First-principles data

Compound, Space group, System, Theory, Result, measured
Ru3Sb, Pmmn, -, PBEsol, theoretical density 11.91 g/cm³; average distance from each atom to its closest neighbor 2.673 angstrom; lattice parameter a 4.431 angstrom; lattice constant b 5.616 angstrom; c lattice constant 4.761 angstrom; avg. NN distance at the Ru site (12 neighbors) 2.755 angstrom, -
tetragonal Al2LuTiO6, #123, -, PBE, theoretical density 6.351 g/cm³; average distance from each atom to its closest neighbor 1.977 angstrom; lattice parameter a 5.167 angstrom; c lattice constant 3.651 angstrom; avg. NN distance at the Ti site (12 neighbors) 2.580 angstrom, -
YCu4Al8, I4/mmm, -, PBE, atomic volume 15 Å³/atom, -
cubic LaAlO3, Pm-3m, -3% uniaxial strain along [111], LDA, atomic volume 10 Å³/atom, unstrained LaAlO3 (Pm-3m): volume 11.08 Å³/atom (diffraction)
AgCuAl, P3m1, at 6 GPa, PBEsol, DOS within ~0.2 eV of EF 0.296 states/eV per atom; Fermi-surface average of vF 9.155 10⁵ m/s, -
tetragonal Ca4NSbBr2, #119, at 2 GPa, PBEsol, electron effective mass 0.38 m0, -
trigonal SnHfS2Te2, #156, -, PBE+D3(BJ), formation enthalpy -0.7 eV per atom, -
tetragonal ordered Sn0.25Si0.75, #115, +2% biaxial strain in the (110) plane, PBEsol, min. optical phonon freq. at Γ (imag. as negative) 95.19 cm⁻¹, -
CoBr2, -, two-dimensional crystal, r²SCAN, EA 5.2 eV, -
SiGe5P8, Pm, -, PBEsol, atomic volume 22 Å³/atom, -
chalcopyrite MgSiP2, #122, -, PBEsol, atomic volume 21 Å³/atom, volume 20.65 Å³/atom (diffraction)
orthorhombic ordered AlP0.5As0.5, #31, -, PET-OMat-S (machine-learned potential), formation enthalpy -0.6 eV per atom, -
LaRu3Si2, P6/mmm, at 8 GPa, CHGNet 0.3.0 (machine-learned potential), atomic volume 16 Å³/atom, LaRu3Si2 (P63/m) at ambient pressure: volume 16.55 Å³/atom (diffraction)
monoclinic HfGeSi, #15, -, PBEsol, theoretical density 9.389 g/cm³; average distance from each atom to its closest neighbor 2.659 angstrom; lattice parameter a 5.083 angstrom; lattice constant b 8.669 angstrom; c lattice constant 5.152 angstrom; angle β between the conventional lattice vectors a and c 119.5 °, -
orthorhombic ordered GaSe0.5S0.5, #31, -, HSE06@PBE, computed smallest valence-to-conduction band gap at the same k-point 2.563 eV, -
monoclinic ordered Si0.5Ge0.25Sn0.25, #8, -, GFN1-xTB (tight binding), atomic volume 25 Å³/atom, -